Crystal  Space group  System  Theory  Remark  Result  lab value
Al4Ba (100)  I4/mmm, no. 139  9.0 Å thick film  DFT (PBEsol)  -  DOS within ~0.2 eV of E_F 0.491 states/eV per atom  -
GeSiO4  C2221  (110) surface, 10.2 Å film  DFT (PBE)  -  nearest-neighbor distance averaged over all atoms 1.667 angstrom; slab thickness d between the centres of the outermost atoms 6.911 angstrom; shortest nearest-neighbor distance 1.630 angstrom  -
Ga  Fm-3m, no. 225  -  DFT (r2SCAN)  -  mean atomic volume 17.9 Å3/atom  Ga (Cmcm): volume 18.68 Å³/atom (257 K, diffraction)
hexagonal Na3Sb  P63/mmc, no. 194  Na-site Ca (11-fold site), 1/18 substitution  DFT (PBE)  -  substitution energy E_sub 0.03 eV  -
CSi2 (10-10)  P-3m1, no. 164  11.1 Å thick film  DFT (PBEsol)  -  nearest-neighbor distance averaged over all atoms 1.888 angstrom; slab thickness d between the centres of the outermost atoms 11.72 angstrom; shortest nearest-neighbor distance 1.820 angstrom  -
ordered ZnSe0.5Te0.5  R3m, no. 160  Zn-site Sb (next to 1 Se and 3 Te), 1/14 substitution  DFT (PBEsol)  -  net spin magnetization integrated over the cell 0.926 μ_B; maximum local spin moment 0.162 μ_B  -
ZrHfC2  R-3m  -  DFT (PBEsol)  -  E_form -0.97 eV/atom  -
ZnGeHfSnO6  R3  -  DFT (r2SCAN)  doubtful: it includes the strain energy of another functional's geometry  E_form -2.15 eV/atom  -
CoCu2 (110)  I4/mmm, no. 139  5.2 Å thick film  DFT (r2SCAN)  -  theoretical energy band gap 0.00 eV  -
S2W  -  sheet  hybrid DFT (HSE06)  -  theoretical energy band gap 2.31 eV  -
BrI2Rb3 (110)  P4/mmm, no. 123  9.1 Å thick film  DFT (PBEsol)  -  theoretical lowest direct bandgap 3.284 eV  -
Ag2CdLi (110)  Fm-3m, no. 225  9.1 Å thick film  PBE+D3(BJ)  doubtful  DOS within ~0.2 eV of E_F 0.411 states/eV per atom  -
ordered Mg0.5Zn0.5O (010)  C2/m, no. 12  6.0 Å thick film  PW91  -  E_vac − E_VBM 4.60 eV  -
ordered Ba0.25Sr0.75  Fm-3m, no. 225  -  DFT (PBEsol)  -  bulk modulus 12 GPa  -
Cd4Hg2S5Te  P1, no. 1  neutral vacancy on the S sublattice (site 3 of 5), supercell of 24 atoms  DFT (PBE)  -  average outward displacement of the defect's nearest neighbors -0.118 angstrom; displacement d_max of the most displaced host atom 1.641 angstrom  -
In2Ga2AlN5  R3m  neutral Ga vacancy (site 2 of 2), 40-atom cell, from the pure elements  PET-OMat-S (machine-learned potential)  -  energy of formation 4.25 eV  -